HSE06 gives KNb₃O₈ (potassium triniobate) in Cmcm, orthorhombic a calculated largest eigenvalue gap in the neighborhood of the Fermi level of 4.214 eV and a calculated HOMO-LUMO energy gap ΔE_HL of 4.214 eV. In the lab, it shows an optical gap of 3.06 eV (solid-state synthesis, photocatalyst powder).

r2SCAN+D3(BJ)-ATM gives PdSi₁₅O₃₂ in P1, triclinic a calculated largest eigenvalue gap in the neighborhood of the Fermi level of 2.575 eV and a calculated HOMO-LUMO energy gap ΔE_HL of 0.750 eV.

PBEsol+D3(BJ) gives a cadmium dopant on a zinc site (site 5 of 5) in Zn₅Mg₂S₇ in R3m, rhombohedral (1-in-15 replacement) a calculated largest eigenvalue gap in the neighborhood of the Fermi level of 2.304 eV and a calculated HOMO-LUMO energy gap ΔE_HL of 2.304 eV.

optB86b-vdW gives Bi substituting for Si in CuInSiO4 in Imma (1 in 6) (remark: doubtful) a calculated largest eigenvalue gap in the neighborhood of the Fermi level of 0.260 eV.

GW (G₀W₀@r2SCAN) predicts that c-boron nitride has a calculated largest eigenvalue gap in the neighborhood of the Fermi level of 6.096 eV and a calculated HOMO-LUMO energy gap ΔE_HL of 6.096 eV. Measurements on BN (F-43m) find a band gap of 6.17 eV (cubic, single crystal, indirect, estimated from luminescence, cathodoluminescence).

rev-vdW-DF2 gives Ge₂As₂Te₅ in P-3m1, trigonal a calculated largest eigenvalue gap in the neighborhood of the Fermi level of 0.241 eV and a calculated HOMO-LUMO energy gap ΔE_HL of 0.241 eV.

TASK predicts that a silver dopant on a platinum site in PtCs₂H₄ in P4₂/mnm, tetragonal (1-in-4 replacement) has a calculated largest eigenvalue gap in the neighborhood of the Fermi level of 2.502 eV and a calculated HOMO-LUMO energy gap ΔE_HL of 0.846 eV.

DD-RSH-CAM gives a silicon dopant on a carbon site in BaNCOI in Pnma, orthorhombic (1-in-8 replacement) a calculated largest eigenvalue gap in the neighborhood of the Fermi level of 5.148 eV and a calculated HOMO-LUMO energy gap ΔE_HL of 5.148 eV.

DD-PBE0 predicts that chalcopyrite CuAlS2 in I-42d has a calculated largest eigenvalue gap in the neighborhood of the Fermi level of 3.176 eV and a calculated HOMO-LUMO energy gap ΔE_HL of 3.176 eV. As measured, it has a band gap of 3.35 eV (chalcopyrite).

PBEsol gives Sb substituting for Ca in Ba2CaSeO6 in Fm-3m (1 in 4) a calculated largest eigenvalue gap in the neighborhood of the Fermi level of 1.139 eV and a calculated HOMO-LUMO energy gap ΔE_HL of 0.000 eV.

rev-vdW-DF2 predicts that neutral arsenic on the aluminum site (site 1 of 7) in Al₇P₃As₄ in R3m, rhombohedral (periodic cell with 42 atoms) has a calculated largest eigenvalue gap in the neighborhood of the Fermi level of 0.388 eV and a calculated HOMO-LUMO energy gap ΔE_HL of 0.285 eV.

r2SCAN predicts that a sulfur dopant on an oxygen site (site 1 of 4) in Cd₃LiKO₄ in Cm, monoclinic (1-in-12 replacement) has a calculated largest eigenvalue gap in the neighborhood of the Fermi level of 1.179 eV and a calculated HOMO-LUMO energy gap ΔE_HL of 1.179 eV.

HSE06 gives a rhodium dopant on a selenium site in β-indium(II) selenide (1-in-16 replacement) a calculated largest eigenvalue gap in the neighborhood of the Fermi level of 0.864 eV, a calculated HOMO-LUMO energy gap ΔE_HL of 0.021 eV, a total spin magnetic moment of the cell of 1 μ_B and a largest local magnetic moment (spin contribution) of 0.149 μ_B. Experimentally, InSe (P63/mmc) has a band gap of 1.34 eV (as the energy of the lowest free exciton, at 17 K, by optical absorption, on a single crystal).

DSH gives MnBaAs₂O₈ in C2/m, monoclinic (remark: not the ground state) a calculated largest eigenvalue gap in the neighborhood of the Fermi level of 4.529 eV, a calculated HOMO-LUMO energy gap ΔE_HL of 4.529 eV and a largest local magnetic moment (spin contribution) of 2.903 μ_B.

HSE06 predicts that Br substituting for I in Cd2P3I in C2/c (1 in 6) has a calculated largest eigenvalue gap in the neighborhood of the Fermi level of 1.797 eV and a calculated HOMO-LUMO energy gap ΔE_HL of 1.797 eV. In experiments on undoped Cd2P3I (C2/c), the band gap is 1.74 eV (powder).

r2SCAN-L predicts that Mn substituting for Si in Zn2SiO4-V in Imma (1 in 4) (remark: doubtful) has a calculated largest eigenvalue gap in the neighborhood of the Fermi level of 0.600 eV. Experiment gives undoped Zn2SiO4 (willemite, R-3) a band gap of 5.4 eV.